{"compound": "CrCl3", "space_group": "C2/m", "method": "vdW-DF-cx", "calculated smallest direct band-gap energy E_g,dir [eV]": 1.67, "experiment": "optical gap = 3.1 eV (monoclinic layered, optical transmission)"}
{"compound": "tetragonal La2O2Te", "space_group": "I4/mmm, no. 139", "system": "at the r2SCAN geometry", "method": "r²SCANh", "calculated smallest direct band-gap energy E_g,dir [eV]": 3.18}
{"compound": "HfGeO4", "space_group": "I41/a", "method": "revPBE", "calculated smallest direct band-gap energy E_g,dir [eV]": 3.99}
{"compound": "mixed-valence perovskite AuCsBr3", "method": "PBE0", "calculated smallest direct band-gap energy E_g,dir [eV]": 2.23, "experiment": "optical gap = 1.6 eV (distorted perovskite, optical reflectivity)"}
{"compound": "tetragonal Sc2Cu2Sr3O5S2", "space_group": "I4/mmm, no. 139", "system": "at the r2SCAN geometry", "method": "LC-ωPBE", "calculated smallest direct band-gap energy E_g,dir [eV]": 8.06, "experiment": "band gap = 3.14 eV (undoped)"}
{"compound": "monoclinic MnCuO2", "space_group": "C2/m, no. 12", "system": "geometry: r2SCAN+U", "method": "G0W0@r²SCAN+U", "calculated smallest direct band-gap energy E_g,dir [eV]": 1.85}
{"compound": "PbCu2O2", "space_group": "C2/c", "method": "rev-vdW-DF2", "calculated smallest direct band-gap energy E_g,dir [eV]": 0.81, "experiment": "band gap = 1.7 eV (powder, optical measurement)"}
{"compound": "orthorhombic BiPS4", "space_group": "Ibca, no. 73", "method": "HSE06 hybrid DFT", "calculated smallest direct band-gap energy E_g,dir [eV]": 2.48}
{"compound": "pyrope (Al2Mg3Si3O12)", "system": "at the r2SCAN geometry", "method": "G0W0@HSE06", "calculated smallest direct band-gap energy E_g,dir [eV]": 9.09, "experiment": "band gap = 8.7 eV (pyrope, 300 K, normal-incidence specular reflectance)"}
{"compound": "LiH", "space_group": "Fm-3m", "system": "on the r2SCAN structure", "method": "an optimally tuned hybrid", "calculated smallest direct band-gap energy E_g,dir [eV]": 5.12}
{"compound": "orthorhombic FeTe2", "method": "B3LYP", "calculated smallest direct band-gap energy E_g,dir [eV]": 2.20}
{"compound": "orthorhombic Cd3Cs2Te4", "space_group": "Ibam, no. 72", "system": "using the r2SCAN-rVV10 relaxed structure", "method": "HSE06 with spin-orbit coupling", "calculated smallest direct band-gap energy E_g,dir [eV]": 2.24, "experiment": "band gap = 2.45 eV (direct)"}
{"compound": "PbVO2(SeO3)F", "space_group": "Pbca", "method": "r²SCAN+D3", "calculated smallest direct band-gap energy E_g,dir [eV]": 2.94}
{"compound": "orthorhombic WBi2O6", "space_group": "Pca21, no. 29", "method": "HSE06 hybrid DFT", "calculated smallest direct band-gap energy E_g,dir [eV]": 3.55}
{"compound": "triclinic ZnBaP2O7", "space_group": "P-1, no. 2", "method": "r2SCAN meta-GGA", "calculated smallest direct band-gap energy E_g,dir [eV]": 5.26}
{"compound": "β-Ga2Se3", "space_group": "Cc", "method": "PBE0", "calculated smallest direct band-gap energy E_g,dir [eV]": 2.75, "experiment": "band gap = 1.98 eV (β, 300 K, electrical)"}
{"compound": "RbTiO(AsO4)", "space_group": "Pna21", "method": "r2SCAN meta-GGA", "calculated smallest direct band-gap energy E_g,dir [eV]": 3.61}
{"compound": "LiZnN", "space_group": "F-43m", "system": "on the r2SCAN structure", "method": "G0W0@HSE06", "calculated smallest direct band-gap energy E_g,dir [eV]": 2.37, "experiment": "band gap = 1.91 eV (at an unstated temperature)"}
{"compound": "tetragonal BaO2", "method": "PBE+D3", "calculated smallest direct band-gap energy E_g,dir [eV]": 2.30}
{"compound": "rhombohedral Th3N4", "space_group": "R-3m, no. 166", "method": "r²SCAN0", "calculated smallest direct band-gap energy E_g,dir [eV]": 3.77}
{"compound": "KPb2Cl5", "space_group": "P21/c", "method": "vdW-DF2", "calculated smallest direct band-gap energy E_g,dir [eV]": 3.62, "experiment": "band gap = 4.79 eV (monoclinic)"}
{"compound": "monoclinic Hg3Tl2Te4", "space_group": "C2/c, no. 15", "method": "PBE0", "calculated smallest direct band-gap energy E_g,dir [eV]": 2.15, "experiment": "optical gap = 0.9 eV (at an unstated temperature)"}
{"compound": "NaBO2", "space_group": "R-3c", "method": "HSE06+D3", "calculated smallest direct band-gap energy E_g,dir [eV]": 6.15}
{"compound": "LiBO2", "space_group": "P21/c", "method": "HSE06 hybrid DFT", "calculated smallest direct band-gap energy E_g,dir [eV]": 7.10, "experiment": "optical gap = 7.56 eV (vacuum-UV transmission cutoff)"}